Computed values

crystal, symmetry, case, theory, result, experiment
Hf2SnGeO8, Cmmm, -, DFT-PBEsol, lattice constant a 6.645 Å; length of lattice vector b 6.703 Å; c-axis length 6.245 Å; theoretical density 8.075 g/cm³; average nearest-neighbor distance ⟨dNN⟩ 1.978 Å; min. Sn–1NN distance 2.035 Å, -
Cd3ZnSeTe3, R3m, at 1 gigapascals, DFT-r2SCAN, lattice constant a 4.447 Å; c-axis length 43.80 Å; theoretical density 5.740 g/cm³; average nearest-neighbor distance ⟨dNN⟩ 2.683 Å; min. Te–1NN distance 2.629 Å; longest Te–X distance (X = first-shell neighbor) 2.823 Å, -
InTe, P-6m2, -0.75% biaxial strain in the (0001) plane, PBE+D3(BJ), lattice constant a 4.277 Å; c-axis length 17.40 Å; theoretical density 5.843 g/cm³; average nearest-neighbor distance ⟨dNN⟩ 2.810 Å; min. Te–1NN distance 2.843 Å; longest Te–X distance (X = first-shell neighbor) 2.846 Å, "unstrained InTe (tetragonal, I4/mcm): density 6.29 g/cm³"
monoclinic WO3, P21/c, at 2 GPa, DFT-PBE, lattice constant a 7.609 Å; length of lattice vector b 7.446 Å; c-axis length 7.737 Å; theoretical density 7.027 g/cm³; average nearest-neighbor distance ⟨dNN⟩ 1.812 Å; min. O–1NN distance 1.788 Å, "WO3 (P21/c) at ambient pressure: density 7.3 g/cm³; WO3 (monoclinic, P21/c): a = 7.297, b = 7.528, c = 7.68 Å (powder, P21/n setting, XRD Rietveld refinement, on the paper's own axes)"
Ga2PAs, Cm, (010)-plane biaxial strain: +2.4%, DFT-PBEsol, lattice constant a 13.50 Å; length of lattice vector b 3.873 Å; c-axis length 11.40 Å; theoretical density 4.557 g/cm³; average nearest-neighbor distance ⟨dNN⟩ 2.389 Å; min. P–1NN distance 2.366 Å, -
rock-salt yttrium monoarsenide, Fm-3m, -, DFT-PBE, lattice constant a 5.826 Å; theoretical density 5.502 g/cm³; average nearest-neighbor distance ⟨dNN⟩ 2.913 Å, "a = 5.796 Å (NaCl structure), density 5.59 g/cm³ (298 K)"
ZrSn2PtSe8, C2/m, -, DFT-r2SCAN, lattice constant a 13.13 Å; length of lattice vector b 7.734 Å; c-axis length 7.471 Å; theoretical density 6.098 g/cm³; average nearest-neighbor distance ⟨dNN⟩ 2.602 Å; conventional unit-cell parameter β 124.0 degrees, -
W2SSe3, P2/m, (001)-plane biaxial strain: +1%, PBE+D3(BJ), lattice constant a 5.677 Å; length of lattice vector b 3.281 Å; c-axis length 12.61 Å; theoretical density 9.001 g/cm³; average nearest-neighbor distance ⟨dNN⟩ 2.476 Å; min. S–1NN distance 2.411 Å, -
Na8VO6, P1, -, PBE+U, lattice constant a 6.377 Å; length of lattice vector b 6.395 Å; c-axis length 12.77 Å, -
HfNbTi2O8, Pmmm, at 8 GPa, DFT-r2SCAN, lattice constant a 3.026 Å; length of lattice vector b 6.573 Å; c-axis length 6.601 Å; theoretical density 6.262 g/cm³; average nearest-neighbor distance ⟨dNN⟩ 1.969 Å; min. Hf–1NN distance 2.036 Å, -
Hf2SSe2Te, P3m1, at 0.5 gigapascals, PBE+D3(BJ), lattice constant a 3.699 Å; c-axis length 12.24 Å; theoretical density 7.721 g/cm³; average nearest-neighbor distance ⟨dNN⟩ 2.654 Å; min. Hf–1NN distance 2.548 Å; longest Hf–X distance (X = first-shell neighbor) 2.871 Å, -
In3Al3N4As2, P3m1, (0001)-plane biaxial strain: +1.5%, DFT-r2SCAN, lattice constant a 3.676 Å; c-axis length 17.56 Å; theoretical density 5.103 g/cm³; average nearest-neighbor distance ⟨dNN⟩ 2.119 Å; min. As–1NN distance 2.348 Å; longest As–X distance (X = first-shell neighbor) 2.647 Å, -
AlBN2, P-6m2, at 2 gigapascals, PBE+D3(BJ), lattice constant a 2.861 Å; c-axis length 6.435 Å; theoretical density 2.396 g/cm³; average nearest-neighbor distance ⟨dNN⟩ 1.652 Å; min. Al–1NN distance 1.652 Å; longest Al–X distance (X = first-shell neighbor) 1.652 Å, -
RuIrCo2, C2/m, +1.6% [010] uniaxial strain, DFT-PBE, lattice constant a 8.498 Å; length of lattice vector b 2.680 Å; c-axis length 4.551 Å; theoretical density 13.41 g/cm³; average nearest-neighbor distance ⟨dNN⟩ 2.585 Å; min. Co–1NN distance 2.580 Å, -
Ta3VO10, Pm, at 8 gigapascals, DFT-PBEsol, lattice constant a 6.052 Å; length of lattice vector b 3.679 Å; c-axis length 7.081 Å; theoretical density 7.950 g/cm³; average nearest-neighbor distance ⟨dNN⟩ 1.887 Å; min. O–1NN distance 1.825 Å, -
Cs6CuAgO2, P-6m2, (0001)-plane biaxial strain: -1%, DFT-r2SCAN, lattice constant a 7.961 Å; c-axis length 7.193 Å; theoretical density 4.210 g/cm³; average nearest-neighbor distance ⟨dNN⟩ 3.055 Å; min. O–1NN distance 2.823 Å; longest O–X distance (X = first-shell neighbor) 2.823 Å, -